Crystal & Space group & Case & Theory & Result & experiment \\
\hline
Sc(BH4)3 & Fm-3c, no. 226 & - & r2SCANh & energy required to liberate one H2 molecule 0.22 eV per molecule; first-step weight loss due to H2 release 7.60 % & - \\
double perovskite La2MgGeO6 & - & - & HSE06 & computed minimum direct band gap 6.12 eV & - \\
AlVBO4 & Imma, no. 74 & - & r2SCAN & net magnetic moment μ 0.00 Bohr magnetons per atom & - \\
Sr3YScAs4 & P-43n, no. 218 & - & r2SCAN & theoretical density 4.37 g/cm³; energy relative to competing phases 115 meV/atom; energy of cohesion 4.19 eV/atom & - \\
HfFe3As4 & Pm, no. 6 & - & r2SCAN & cell volume per atom 16.4 Å3/atom & - \\
Cu4PdO5 & P4_2/m, no. 84 & - & r2SCAN & r2SCAN full-QHA average linear CTE at 300 K 5.4 10⁻⁶/K; percentage of the positive CTE contribution offset by negative-Grüneisen modes at 300 K (r2SCAN) 7 %; r²SCAN coefficient of thermal expansion along the direction of lowest expansion at 300 K 3.6 10⁻⁶/K; r2SCAN linear thermal expansion coefficient (LTEC) along the direction of maximum expansion at 300 K 6.2 10⁻⁶/K & - \\
CuZn2FeTe4 & I-42m & - & r2SCAN+rVV10 & theoretical density 5.81 g/cm³; energy relative to competing phases 71 meV/atom; energy of cohesion 3.07 eV/atom & - \\
Ti2BC & C2/m, no. 12 & (2 2 3) surface plane & r2SCAN & surface energy γ 2.41 J/m² & - \\
CrFeGe & I4/mmm, no. 139 & - & r2SCAN & net magnetic moment μ 0.00 Bohr magnetons per atom & - \\
LiAlO2 & I-42d, no. 122 & - & r2SCAN+rVV10 & cell volume per atom 10.0 Å3/atom & LiAlO2 (P41212): volume 10.43 Å³/atom (345 K, diffraction) \\
MoAl4C3 & P6_3/mmc, no. 194 & - & r2SCAN & cell volume per atom 12.4 Å3/atom & - \\
MgMo2O4 & P2/m & - & r2SCAN+U & heat of formation -2.10 eV/atom & - \\
AlVO4-type AlPO4 & P-1, no. 2 & - & r2SCAN & theoretical density 3.30 g/cm³; energy relative to competing phases 39 meV/atom; energy of cohesion 5.88 eV/atom & AlPO4 (phase not stated): density 2566 kg/m³ (298 K) \\
Ba2Sc2Se5 & C2/m, no. 12 & - & r2SCAN & cell volume per atom 28.1 Å3/atom & - \\
Ca4Ga5Sb10 & Pmc21 & no spin & r2SCAN & cell volume per atom 29.6 Å3/atom & - \\
ZnBe3WN4 & R3m, no. 160 & - & HSE06 & computed minimum direct band gap 2.69 eV & - \\
CrRu4Ga3 & I4/mmm, no. 139 & - & r2SCAN & largest site-resolved magnetic moment 2.49 Bohr magnetons; saturation magnetization 0.15 T; abs(P(E_F)) 49 %; energy gain of the FM state over the most stable alternative spin configuration 9 meV per magnetic atom & - \\
Ag2InSbO6 & P-1, no. 2 & - & r2SCAN+rVV10 & computed electronic band gap 0.00 eV & - \\
Pd2CoIn & I4/mmm, no. 139 & - & PBEsol & largest site-resolved magnetic moment 1.81 Bohr magnetons; saturation magnetization 0.00 T; abs(P(E_F)) 0.00 %; energy gain of the FM state over the most stable alternative spin configuration -8 meV per magnetic atom & - \\
Ca2NiN2 & I4/mmm & - & r2SCAN & cell volume per atom 15.3 Å3/atom & volume 15.56 Å³/atom (297 K, diffraction) \\
Y2Zr5O10N2 & P-1, no. 2 & - & r2SCAN & cell volume per atom 12.7 Å3/atom & - \\
NiCrO3 & R-3, no. 148 & - & r2SCAN & theoretical density 5.58 g/cm³; energy relative to competing phases 21 meV/atom; energy of cohesion 5.08 eV/atom & - \\
MgSi5 & Pbcm, no. 57 & - & r2SCAN & heat of formation 0.04 eV/atom & - \\
FeGeSi & P4/nmm, no. 129 & - & r2SCAN & theoretical density 6.44 g/cm³; energy relative to competing phases 178 meV/atom; energy of cohesion 4.41 eV/atom; electronic DOS g(E_F) 0.24 per eV per atom & - \\